Calculated properties

trigonal Al2 Pt9 Sn1 (P-3m1, No. 164)
functional: PBEsol
remark: without LO-TO splitting
maximum zone-center phonon frequency (no LO-TO splitting): 245 cm⁻¹

tetragonal Ge1 Ti2 (P4/nmm, No. 129)
functional: LDA
remark: without LO-TO splitting
maximum zone-center phonon frequency (no LO-TO splitting): 347 cm⁻¹

triclinic As1 F4 (P1, No. 1), at 1.5 GPa
functional: HSE06+D3(BJ)
remark: without LO-TO splitting
maximum zone-center phonon frequency (no LO-TO splitting): 770 cm⁻¹

cubic As1 Bi3 In4 (P-43m, No. 215)
functional: HSE06
remark: without LO-TO splitting
maximum zone-center phonon frequency (no LO-TO splitting): 185 cm⁻¹

tetragonal As2 Ga4 P1 Sb1 (P-4m2, No. 115)
functional: LDA
remark: without LO-TO splitting
maximum zone-center phonon frequency (no LO-TO splitting): 346 cm⁻¹

orthorhombic Mo1 Nb2 O8 (Cmm2, No. 35)
functional: PET-OMat-S (machine-learned potential)
remark: without LO-TO splitting
maximum zone-center phonon frequency (no LO-TO splitting): 890 cm⁻¹

monoclinic Co2 Fe1 Ni1 Zr2 (C2/m, No. 12), on the lattice of Zr2Co2NiPd
functional: r²SCAN
remark: without LO-TO splitting
maximum zone-center phonon frequency (no LO-TO splitting): 310 cm⁻¹

monoclinic La1 Lu1 O6 Y2 (Pm, No. 6)
functional: PBEsol
remark: without LO-TO splitting
maximum zone-center phonon frequency (no LO-TO splitting): 576 cm⁻¹

AlAs (Pa-3), on the lattice of GaAs
functional: GAM
remark: without LO-TO splitting
maximum zone-center phonon frequency (no LO-TO splitting): 333 cm⁻¹
experiment: unstrained AlAs (zinc blende, F-43m): highest zone-centre phonon = 363 cm⁻¹ (Raman)

triclinic As1 Br1 Cl2 (P1, No. 1), at 6 GPa
functional: r2SCAN+D3(BJ)
remark: without LO-TO splitting
maximum zone-center phonon frequency (no LO-TO splitting): 351 cm⁻¹

orthorhombic As1 N3 Nb2 Ta2 (Pmm2, No. 25), -0.8% biaxial strain in the (001) plane
functional: r²SCAN
remark: without LO-TO splitting
maximum zone-center phonon frequency (no LO-TO splitting): 549 cm⁻¹

PdRu7Si4 (I-42m)
functional: PBEsol
remark: without LO-TO splitting
maximum zone-center phonon frequency (no LO-TO splitting): 398 cm⁻¹

tetragonal B1 Mg3 N3 (P4/mmm, No. 123), +1.5% biaxial strain in the (001) plane
functional: r²SCAN
remark: without LO-TO splitting
maximum zone-center phonon frequency (no LO-TO splitting): 1767 cm⁻¹

orthorhombic Al2 Ru1 (Fddd, No. 70), +0.5% biaxial strain in the (100) plane
functional: MACE-MPA-0 (machine-learned potential)
remark: without LO-TO splitting
maximum zone-center phonon frequency (no LO-TO splitting): 370 cm⁻¹

ZnCdCu4O6 (Pmm2)
functional: SevenNet-l3i5 (machine-learned potential)
remark: without LO-TO splitting
maximum zone-center phonon frequency (no LO-TO splitting): 522 cm⁻¹

rhombohedral C1 N1 Ti1 V1 (R3m, No. 160), at 5 GPa
functional: SevenNet-l3i5 (machine-learned potential)
remark: without LO-TO splitting
maximum zone-center phonon frequency (no LO-TO splitting): 654 cm⁻¹